First-principles data

formula & symmetry & theory & remark & result & experiment \\
\hline
ordered ScTa$_{0.5}$Nb$_{0.5}$O$_4$ & C222 & PBEsol & - & direction-averaged optical dielectric constant 5.041; n$_{avg}$ (long-wavelength limit, mean over directions) 2.245 & - \\
B2 P1 Sb1 & P$\bar{4}$m2 & PBEsol & doubtful & direction-averaged optical dielectric constant 11.08; n$_{avg}$ (long-wavelength limit, mean over directions) 3.329 & - \\
Na2BrCl & P4/mmm & PBEsol & - & direction-averaged optical dielectric constant 2.751; n$_{avg}$ (long-wavelength limit, mean over directions) 1.659; n$_e$ − n$_o$ -0.006 & - \\
M'-type LuTaO$_4$ & - & PBEsol & - & direction-averaged optical dielectric constant 4.809; n$_{avg}$ (long-wavelength limit, mean over directions) 2.193 & electronic permittivity = 4.18 (M'-type fergusonite, P2/a, ceramic, 300 K, infrared reflectivity fit) \\
Na2LiBi3S6 & C2/m & PBE & - & direction-averaged optical dielectric constant 8.674; n$_{avg}$ (long-wavelength limit, mean over directions) 2.945 & - \\
Ga3AsP2O12 & C2 & PBEsol & - & direction-averaged optical dielectric constant 2.886; n$_{avg}$ (long-wavelength limit, mean over directions) 1.699 & - \\
Cs1 F6 Rb1 Zr1 & P3m1 & PBEsol & - & direction-averaged optical dielectric constant 2.303; n$_{avg}$ (long-wavelength limit, mean over directions) 1.518; n$_e$ − n$_o$ -0.022 & - \\
Ag1 Br2 Cl3 Li4 & Immm & PBEsol & - & direction-averaged optical dielectric constant 3.673; n$_{avg}$ (long-wavelength limit, mean over directions) 1.917 & - \\
O4 Si1 Ti1 & Cmmm & PBE & doubtful & direction-averaged optical dielectric constant 5.736; n$_{avg}$ (long-wavelength limit, mean over directions) 2.395 & - \\
HfSiC2 & P3m1 & LDA & doubtful & direction-averaged optical dielectric constant 12.18; n$_{avg}$ (long-wavelength limit, mean over directions) 3.490 & - \\
Na2CO3 & C2/m & PBE & - & direction-averaged optical dielectric constant 2.325; n$_{avg}$ (long-wavelength limit, mean over directions) 1.525 & refractive index = 1.535 (powder) \\
ordered AlP$_{0.2}$As$_{0.8}$ & Imm2 & LDA & - & direction-averaged optical dielectric constant 9.363; n$_{avg}$ (long-wavelength limit, mean over directions) 3.060 & - \\